At the evGW0 level, CaI₂ (P-3m1, No. 164) (lattice parameters and atomic positions from r2SCAN+rVV10) shows a calculated band gap Eg of 6.47 eV. Measurements on it find a band gap of 6.0 eV.

At the DFT-r2SCAN level, YCu (Pm-3m) shows a lattice parameter a of 3.465 Å. Measurements on it find a = 3.476 Å (CsCl type, 298 K).

According to BEEF-vdW, Cu3SbSe3 (Pnma) has an E_form of -0.14 eV atom⁻¹. In the lab, it shows a formation enthalpy of -164 kJ/mol (powder, 298 K, EMF).

At the vdW-DF2 level, trirutile CoSb₂O₆ shows a longitudinal wave velocity vl of 6.43 km s⁻¹, a transverse acoustic velocity of 3.56 km s⁻¹ and a characteristic Debye temperature Θ of 500 K.

According to r²SCAN+rVV10, strontianite (SrCO₃) has an incompressibility of 69 GPa. Measurements on it find a bulk modulus of 59 GPa (strontianite (aragonite type), single crystal, 298 K, adiabatic, aggregate from single-crystal stiffnesses, Brillouin spectroscopy).

According to HSEsol, α-Cr₂O₃ has a mean atomic volume of 9.4 A^3/atom. As measured, Cr2O3 (R-3c) has a volume of 9.66 Å³/atom (diffraction).

According to rVV10, Sn₃Hf₅ (P6₃/mcm, No. 193) has a lattice parameter a of 8.479 Å and a lattice parameter c of 5.750 Å. As measured, it has a = 8.333, c = 5.694 Å (X-ray powder diffraction).

According to SCAN, Cr₂MgO₄ (Fd-3m, No. 227) has a Cr spin moment of 2.39 Bohr magnetons. When it is measured, the ordered moment is 2.2 μB (spinel, for Cr).

At the RPBE level, Cu₂PbO₂ (C2/c, No. 15) shows a lattice parameter a of 8.390 Å, a cell length b of 8.680 Å, a lattice parameter c of 6.129 Å and a lattice angle β of 131.45 °. In experiments on Cu2PbO2 (C2/c), a = 8.223, b = 8.289, c = 6.015 Å (diffraction, on the paper's own axes).

According to BLYP, Sn₂ZnSr₂OS₆ (P-42₁m, No. 113) has a lattice parameter a of 9.946 Å and a lattice parameter c of 6.549 Å. In experiments on it, a = 9.664, c = 6.33 Å (tetragonal).

At the RPBE level, delta-TaN (Fm-3m, No. 225) shows a mean atomic volume of 10.9 A^3/atom. Experiment gives TaN (P6/mmm) a volume of 11.31 Å³/atom (diffraction).

At the HSEsol level, dolerophanite (Cu₂O₅S) shows a calculated minimum direct band gap of 3.38 eV.